First-principles data

Experiment gives ZnO (F-43m) a band gap of 3.27 eV (zinc blende). When B3 ZnO is calculated with GW (G0W0@PBEsol), the calculated smallest direct gap is 1.826 eV. In experiments on HInO2 (Pmn21), the optical gap is 3.7 eV (at an unstated temperature, by diffuse reflectance, on a powder). We ran r²SCAN+rVV10 on HInO₂ (Pmn2₁, orthorhombic) and found that its calculated smallest direct gap is 2.573 eV. We ran HSE06@PBE on cubic Na3SbSe4 (I-43m) and found that its calculated smallest direct gap is 1.992 eV. Experimentally, CdGa2S4 (I-4) has a smallest direct gap of 3.25 eV (thiogallate, 300 K, forbidden transition, optical). We ran DFT-PBEsol on defect chalcopyrite CdGa2S4 (I-4) and found that its calculated smallest direct gap is 2.184 eV. In the lab, unstrained Mg2Si (Fm-3m) shows a smallest direct gap of 2.17 eV. We ran mBJ on Mg₂Si (Fm3̄m, cubic) (+3% uniaxial strain parallel to [111]) and found that its calculated smallest direct gap is 2.074 eV. Measurements on SiO2 (P42/mnm) at ambient pressure find an optical gap of 8.75 eV (single crystal, 290 K, optical absorption threshold). When β-cristobalite SiO2 (I-42d) (at 4 GPa) is calculated with HSE06@PBE, the calculated smallest direct gap is 8.227 eV. When TiNiSi (F-43m) (+2.4% uniaxial strain along [001]) is calculated with GW (G0W0@PBE), the calculated smallest direct gap is 2.037 eV. In experiments on BP (F-43m), the smallest direct gap is 4.25 eV (film, photo- and electroreflectance). We ran DFT-PBE on wurtzite BP (P63mc) and found that its calculated smallest direct gap is 2.747 eV. Experimentally, BaFBr (P4/nmm) has an optical gap of 7.6 eV (excitation spectrum threshold). When matlockite-type BaFBr (P4/nmm) is calculated with DFT-PBE, the calculated smallest direct gap is 4.864 eV. As measured, unstrained NaRhO2 (R-3m) has a band gap of 1.8 eV (298 K, UV-vis diffuse reflectance). We ran DFT (r2SCAN) on O3-NaRhO2 (R-3m) (+3% biaxial strain in the (11-20) plane) and found that its calculated smallest direct gap is 1.718 eV. When unstrained C (Fd-3m) is measured, the smallest direct gap is 7.3 eV (ultraviolet reflectance with Kramers-Kronig analysis). We ran PBE0 on C (Fd-3m) (-0.8% biaxial strain in the (001) plane) and found that its calculated smallest direct gap is 7.711 eV. As measured, SiC (3C, F-43m) at ambient pressure has a smallest direct gap of 6.0 eV (298 K). When 2H-SiC (P63mc) (at 6 GPa) is calculated with HSE06+D3(BJ), the calculated smallest direct gap is 5.142 eV.